Computed values

| compound | symmetry | case | experiment | method | remark | calculated lowest direct bandgap [eV] |
|---|---|---|---|---|---|---|
| InGa$_{2}$AlO$_{6}$ | R3 | biaxial ε$_{∥}$ = +0.5%, (0001) plane | - | HSE06@PBE | - | 4.021 |
| Pb$_{2}$TiHfO$_{6}$ | Amm2 | - | - | HSE03 | - | 3.150 |
| WO3 | Pm-3m | -1% uniaxial strain along [001] | unstrained WO3 (P21/c): smallest direct gap 3.5 eV (direct optical gap, photoelectrochemical) | PBEsol | - | 1.614 |
| Ga2SeS | P-6m2 | - | - | PBEsol+D3 | - | 0.999 |
| gamma-Y2Si2O7 | P21/c | -1.5% biaxial strain in the (001) plane | - | PBEsol | - | 5.093 |
| Pb4S3Se | Cmmm | - | - | HSE06@PBE | - | 0.566 |
| Ruddlesden–Popper Ba$_{3}$Zr$_{2}$O$_{7}$ | - | - | - | r2SCAN | - | 3.804 |
| AlIn$_{2}$GaO$_{6}$ | R3 | biaxial ε$_{∥}$ = -1.5%, (0001) plane | - | PBE | - | 2.209 |
| α-Na$_{2}$MoO$_{4}$ | - | biaxial ε$_{∥}$ = -1%, (001) plane | unstrained Na2MoO4 (Fd-3m): optical gap 4.57 eV (absorption edge from [F(R)hv]^2 plot, UV-Vis diffuse reflectance) | r2SCAN | - | 4.876 |
| Si$_{2}$GeO$_{6}$ | C222 | biaxially strained by +2% in the (010) plane, cell otherwise fixed | - | HSE06@PBE | - | 6.459 |
| InBN2 | R3m | - | - | PW91 | - | 0.817 |
| ordered Mg$_{0.25}$Zn$_{0.75}$S | P3m1 | biaxial ε$_{∥}$ = -0.75%, (0001) plane | Mg0.25Zn0.75S (alloy, P63mc): band gap 3.95 eV (film, 300 K, optical transmission) | HSE06 | - | 3.603 |
| Ba$_{3}$Ti$_{2}$PbO$_{9}$ | Amm2 | - | - | HSEsol | - | 2.811 |
| MgCd2ZnTe4 | Cm | - | - | PBE0@PBE | - | 2.430 |
| tetragonal BiOCl | - | +4.5% [110] uniaxial strain, lateral dimensions fixed | unstrained BiOCl (P4/nmm): smallest direct gap 3.5 eV (298 K, optical absorption) | HSE06@PBE | - | 3.743 |
| In2Al2As3P | R3m | - | - | r2SCAN | - | 1.282 |
| LiNbO3-type ZnGeO3 | R3c | +2% biaxial strain in the (0001) plane | - | PBE | - | 1.477 |
| wurtzite GaP | - | ε_[0001] = -1.6%, uniaxial | GaP (wurtzite, P63mc): band gap 2.13 eV (nanostructure, 4 K) | PBEsol | - | 1.143 |
| Al2TeSe | P-6m2 | +1.5% shear strain between [11-20] and [0001] | - | HSE06 | - | 2.033 |
| InGaNAs | I2$_{1}$2$_{1}$2$_{1}$ | - | - | r2SCAN | doubtful: the gap is so narrow that the bands may be crossed or inverted | 0.121 |
| Hf2ZrTiO8 | P-42m | -1.5% biaxial strain in the (001) plane | - | HSE06 | - | 5.217 |
| WMoS$_{2}$Se$_{2}$ | P-6m2 | - | WMoS2Se2 (alloy, P63/mmc): optical gap 1.74 eV (nanostructure, UV-Vis absorbance) | GFN1-xTB (tight binding) | - | 1.418 |
| GaS | - | two-dimensional crystal, uniaxial ΔL/L$_{0}$ = -0.75% along the in-plane direction orthogonal to a shortest lattice vector | - | HSE06@PBE | - | 3.939 |
| CdTiNSb | P3m1 | - | - | WC | - | 0.740 |
| TiO$_{2}$-B | - | biaxial ε$_{∥}$ = -1%, (001) plane | unstrained TiO2 (anatase, I41/amd): smallest direct gap 3.5 eV | PBE | - | 3.010 |
| YIn$_{2}$Al$_{2}$N$_{5}$ | Cm | ε_[010] = -2%, uniaxial | - | PBE | - | 1.225 |
| ZrSiC$_{2}$ | Cm | - | - | HSE06 | - | 1.013 |
| ordered AlAs$_{0.5}$Sb$_{0.5}$ | P3m1 | - | - | GW (G₀W₀@PBE) | - | 1.131 |
| CdCl$_{2}$ | R-3m | ε_[1-100] = +1.5%, uniaxial | unstrained CdCl2 (R-3m): band gap 6.4 eV (single crystal, near-normal-incidence reflectance) | rev-vdW-DF2 | - | 3.393 |
| AlB$_{2}$P$_{2}$As | Imm2 | ε_[010] = -3%, uniaxial | - | vdW-DF-cx | - | 0.420 |
| Sn$_{4}$S$_{2}$SeTe | Pm | biaxial ε$_{∥}$ = +1%, (100) plane | - | PBE0@PBE | - | 1.843 |
| InPS$_{4}$ | I-4 | biaxial ε$_{∥}$ = +1%, (001) plane | unstrained InPS4 (I-4): band gap 3.44 eV | PBE0@PBE | - | 4.275 |